First-principles data

Formula & Symmetry & System & Theory & Remark & Result & experiment \\
\hline
ReSTe & I-4m2 & neutral F interstitial, 24-atom cell, from the pure elements & DFT-PBE & - & defect formation energy -1.65 eV & - \\
Cu$_{2}$InGaO$_{4}$ (copper indium gallium oxide) & #51 & - & DFT-r2SCAN & - & theoretical widest gap in the density of states around E$_{F}$ 0.835 eV; theoretical gap between the highest occupied and lowest unoccupied levels 0.835 eV & - \\
(100) Ga$_{5}$P$_{2}$As$_{2}$Sb surface & #44 & 6.0 Å thick film & DFT-PBEsol & - & theoretical electronic band gap 0.00 eV & - \\
Sr$_{3}$Ge$_{2}$As$_{4}$ & #14 & $\mathrm{Se_{As}}$ (site 2 of 4), 1 in every 16 substituted & DFT-PBEsol & - & substitutional energy -0.81 eV & - \\
YAl$_{2}$Si$_{2}$ (yttrium aluminum silicide) & #164 & (11-20) slab, 8.4 Å thick film & WC & doubtful: it includes the strain energy of another functional's geometry & E$_{surf}$ 1.25 J/m^2 & - \\
WMoS2Te2 & Cm & sheet, 3 layers & HSE06@PBE & - & electron affinity χ 3.57 eV & - \\
wurtzite AlN & #186 & - & LAK & - & theoretical widest gap in the density of states around E$_{F}$ 5.210 eV; theoretical gap between the highest occupied and lowest unoccupied levels 5.210 eV & band gap 5.9 eV (hexagonal, 293 K) \\
CdZn$_{2}$O$_{3}$ (cadmium zinc oxide) & #8 & - & DFT-HSE06 & - & theoretical electronic band gap 1.73 eV & - \\
L10 AgPd & #123 & - & MACE-MPA-0 (machine-learned potential) & - & mean atomic volume 16.7 Å³ per atom & - \\
Fe$_{3}$CoB$_{2}$ (iron cobalt boride) & #42 & (110) slab, 7.2 Å thick film & DFT-PBE & - & E$_{surf}$ 2.62 J/m^2 & - \\
(110) zincblende AlSb surface & - & 13.1 Å thick film & r2SCAN+rVV10 & - & valence band maximum below the vacuum level 5.09 eV & ionisation energy 5.22 eV (single crystal, (110) face, 2e+17 carriers per cm³, 300 K, p-type, photoemission threshold) \\
NaLiH$_{2}$ (sodium lithium hydride) & #123 & - & PET-OMAD-S (machine-learned potential) & - & Hill-averaged shear modulus G$_{H}$ 23.56 GPa; Young's modulus E in the Hill approximation 57.94 GPa; excess enthalpy over a mechanical mixture of Fm-3m LiH and Fm-3m NaH 65.51 meV atom⁻¹ & - \\
Si3C2Ge & Imm2 & (100) surface, 7.8 Å film & DFT-PBEsol & - & average nearest-neighbor distance ⟨d$_{NN}$⟩ 1.960 Å; film thickness measured between the outermost atomic centers 7.873 Å; shortest interatomic distance 1.810 Å & - \\
W$_{4}$SSe$_{7}$ & #6 & $\mathrm{V_{Se}}$[0] (site 3 of 7), 24-atom supercell & r2SCAN+rVV10 & - & mean outward NN displacement Δr around the defect -0.068 Å; maximum atomic displacement in the host lattice 0.088 Å & - \\
GeBi2S2Te2 & - & sheet & DFT-PBEsol & - & length of lattice vector a 4.091 Å; thickness t measured between outermost atomic centres 10.42 Å & - \\
MoAl12 & Im-3 & - & DFT-PBEsol & - & length of lattice vector a 7.536 Å & a = 7.573 Å (body-centred cubic) \\
InGaZnO$_{4}$ (indium gallium zinc oxide) & #160 & (11-20) slab, 6.7 Å thick film & DFT-r2SCAN & - & theoretical lowest direct bandgap 2.226 eV & bulk InGaZnO4 (R-3m): band gap 3.27 eV (powder, optical gap) \\
(010) Ga$_{3}$PAsSb surface & #8 & 8.2 Å thick film & DFT-PBE & - & theoretical electronic band gap 1.01 eV & - \\
NbWSe$_{3}$Te & #156 & $\mathrm{V_{Nb}}$[0], 24-atom simulation cell, with respect to the elemental phases & rev-vdW-DF2 & - & defect formation energy 4.24 eV & - \\
CaSiGe & R3m & Sb substituting for Ge, 12.5% Sb & DFT-r2SCAN & - & length of lattice vector a 3.917 Å; c-axis lattice parameter 15.93 Å; average distance from the dopant site to its 3 nearest neighbors 2.646 Å; change in average atomic volume 1.600 % & - \\
Pb5S4Se & Immm & (010) surface, 5.9 Å film & DFT (LDA) & - & theoretical electronic band gap 1.30 eV & - \\
V2MoO8 & - & sheet & DFT-r2SCAN & doubtful & valence band maximum below the vacuum level 8.74 eV & - \\
Ag$_{3}$O$_{4}$ (silver oxide) & #14 & (010) slab, 9.2 Å thick film & DFT-PBEsol & - & E$_{surf}$ 1.07 J/m^2 & - \\
SnGe$_{7}$Si$_{2}$ & #8 & - & DFT-r2SCAN & - & length of lattice vector a 6.995 Å; b-axis length 4.036 Å; c-axis lattice parameter 16.70 Å & - \\
WAsBr & - & $\mathrm{P_{As}}$ in a sheet, in-plane biaxial strain ε = +2%, substitution fraction 1/12 & DFT (LDA) & doubtful & electron affinity χ 5.36 eV & - \\
SrLaGaO4 & I4mm & neutral O vacancy (next to 2 Ga), 35-atom cell & DFT-PBEsol & - & theoretical widest gap in the density of states around E$_{F}$ 1.583 eV; theoretical gap between the highest occupied and lowest unoccupied levels 1.526 eV & - \\
In3Al2N5 & R3m & - & DFT-PBE & - & length of lattice vector a 3.378 Å; c-axis lattice parameter 41.90 Å & - \\
Zr2W2C3 & R3m & P substituting for C (site 2 of 3), 1 in 12 & PET-MAD-S 1.6 (machine-learned potential) & - & substitutional energy 0.81 eV & - \\
TiNbGe$_{2}$ (titanium niobium germanide) & #65 & - & RPBE & doubtful: it includes the strain energy of another functional's geometry & heat of formation -0.25 eV per atom & - \\
L12 Pd$_{3}$Pt & #221 & - & vdW-DF-cx & - & electronic DOS in a window of about ±0.4 eV centered on the Fermi energy 1.538 states/eV per atom & - \\
GeSb$_{2}$STe$_{3}$ & #160 & nanosheet, layer number N = 1 & DFT (LDA) & doubtful & electron affinity χ 4.22 eV & - \\
HfSnS$_{4}$ (hafnium tin sulfide) & #74 & (110) slab, 10.3 Å thick film & DFT (LDA) & doubtful: it includes the strain energy of another functional's geometry & E$_{surf}$ 0.51 J/m^2 & - \\